DFT results

Within DFT (r2SCAN), NbSe2Tl7 [P-6m2] is found to have a formation energy from the elements of -0.32 eV atom⁻¹.
Au3Bi4Nd3 [I-43d] was studied in DFT (PBE), where its formation energy from the elements equals -0.74 eV atom⁻¹.
CsF3V [P63/mmc] was studied in r2SCAN+rVV10, where its maximum altermagnetic spin splitting equals 0.01 eV, its mean altermagnetic band splitting equals 0.001 eV and its energy by which the lowest altermagnetic ordering is favored over its best non-AM competitor equals -0.1 meV per magnetic atom.
In experiments on La2PbPd2 (P4/mbm), the volume is 24.87 Å³/atom (diffraction). Within r2SCAN+rVV10, La2PbPd2 [P4/mbm] is found to have an average volume per atom of 24.9 Å^3/atom.
Tl2BaSe2 [P-3m1] was studied in DFT (r2SCAN), where its calculated minimum direct band gap equals 1.81 eV.
NiRh2Te4 [Fd-3m] was studied in DFT (PBE), where its formation energy from the elements equals -0.36 eV atom⁻¹.
BeMnO3 [R-3c] was studied in r2SCAN+U, where its magnetic moment equals 0.00 μ_B/atom.
Measurements on CrO2 (rutile, P42/mnm) find a saturation moment per atom of 0.69 μB. CrO2 [Pbcn] was studied in DFT (r2SCAN), where its magnetic moment equals 0.67 μ_B/atom.
Within DFT (r2SCAN), CsTlTiO3 [Cmcm] is found to have a formation energy from the elements of -2.35 eV atom⁻¹.
B6Mn12Th [C2/m] was studied in DFT (r2SCAN), where its formation energy from the elements equals -0.23 eV atom⁻¹.
Within vdW-DF3-opt2, CsORb [R-3m] is found to have a calculated energy gap of 0.87 eV.
ClHO3Si2 [R3m] was studied in optB86b-vdW, where its formation energy from the elements equals -2.06 eV atom⁻¹.
GdC2 [I4/mmm] was studied in DFT (r2SCAN), where its largest atom-resolved magnetic moment equals 6.93 μB, its saturation magnetisation μ_0M_s equals 0.00 T, its magnitude of the spin polarisation of the Fermi-level density of states equals 0.0 % and its energy gain of the FM state over the most stable alternative spin configuration equals -20 meV per magnetic atom.
K5Mo11O31 [P1] was studied in r2SCAN+U (remark: the magnetic order is undecided), where its magnetic moment equals 0.10 μ_B/atom.
Within G0W0 from r2SCAN, KO3Ta [Pm-3m] is found to have a calculated smallest vertical QP gap minus fundamental QP gap (G₀W₀ without e–h interaction) of 0.70 eV.
Within DFT (PBE), VMnFe2 [Fm-3m] is found to have a formation energy from the elements of -0.06 eV atom⁻¹.
Within DFT (r2SCAN), LiPd [P-6m2] is found to have a formation energy from the elements of -0.41 eV atom⁻¹.
Within DFT (r2SCAN), Ba5Pb3 [I4/mcm] (non-spin-polarized) is found to have a theoretical density of 5.99 g/cm³, an atomisation energy per atom of 3.07 eV atom⁻¹ and a Fermi-level density of states of 0.21 per eV per atom.
Sc3HfP [Pbcm] was studied in DFT (r2SCAN), where its theoretical density equals 5.38 g/cm³, its E_hull (compound itself excluded from the hull) equals 122 meV per atom, its atomisation energy per atom equals 4.96 eV atom⁻¹ and its Fermi-level density of states equals 0.93 per eV per atom.
AgCo2In4Ti4 [P2/m] was studied in DFT (r2SCAN), where its compression modulus equals 106 GPa.
Within r2SCAN+rVV10, CdRbSb2Zn [Cmme] is found to have a formation energy from the elements of -0.31 eV atom⁻¹.
F30Li4NbTi4V [I41/a] was studied in r2SCAN+rVV10, where its formation energy from the elements equals -3.42 eV atom⁻¹.
Within DFT (r2SCAN), MnGeN2 [Pna21] is found to have a maximum altermagnetic spin splitting of 0.13 eV, a mean altermagnetic band splitting of 0.022 eV and an energy by which the lowest altermagnetic ordering is favored over its best non-AM competitor of 34.1 meV per magnetic atom.
Within DFT (PBE), orthorhombic Cu3S4Sn is found to have a formation energy from the elements of -0.34 eV atom⁻¹.